According to PET-OMat-S (machine-learned potential), rhombohedral Sc2NiFeO6 [No. 146] has a K_0 of 152 GPa.

According to GGA-PBE, monoclinic CaMgZnN2 [No. 13] has a K_0 of 109 GPa.

According to DFT-LDA, perovskite cesium calcium fluoride has a K_0 of 66 GPa. Experimentally, CsCaF3 (Pm-3m) has a bulk modulus of 50.9 GPa (from measured elastic constants).

At the GGA-PBEsol level, rhombohedral Cs4MnAs2Cl12 [No. 166] shows a K_0 of 17 GPa.

According to PET-OMat-S (machine-learned potential), cubic ordered GeSe0.25S0.75 [No. 221] has a K_0 of 56 GPa.

According to GGA-PBEsol, tetragonal IrRhAl2 [No. 123] has a K_0 of 231 GPa.

According to GGA-PBE, orthorhombic ordered AlSe0.5S0.5 [No. 31] has a K_0 of 34 GPa.

At the PET-MAD-S 1.6 (machine-learned potential) level, iridium (Ir) shows a K_0 of 273 GPa. Measurements on it find a bulk modulus of 360 GPa (fcc, powder, 298 K, XRD compression EoS fit).

According to PET-OMAD-S (machine-learned potential), HfTa2Si6 [C222] has a K_0 of 164 GPa.

According to GFN1-xTB (tight binding), InGa4AlN6 [Cm] has a K_0 of 94 GPa.

At the PET-OMAD-S (machine-learned potential) level, hexagonal antimony (Sb) [No. 194] shows a K_0 of 55 GPa. In experiments on Sb (R-3m), the bulk modulus is 38.3 GPa (298 K, isothermal).

At the r2SCAN+rVV10 level, cubic ScPt3 [No. 221] (using the ScGa3 cell parameters) shows a K_0 of 162 GPa.

At the MACE-MPA-0 (machine-learned potential) level, orthorhombic Zr3GeO8 [No. 65] (using the Sn3GeO8 cell parameters) shows a K_0 of 230 GPa.

According to DFT-LDA, cubic diamond (carbon) has a K_0 of 472 GPa. When it is measured, the bulk modulus is 443 GPa (diamond, polycrystal, CVD diamond).

At the MACE-MPA-0 (machine-learned potential) level, hexagonal ordered InGa0.5Al0.5S3 [No. 187] shows a K_0 of 82 GPa.

According to PBE+D3(BJ), trigonal ordered AlSe0.75S0.25 [No. 156] has a K_0 of 32 GPa.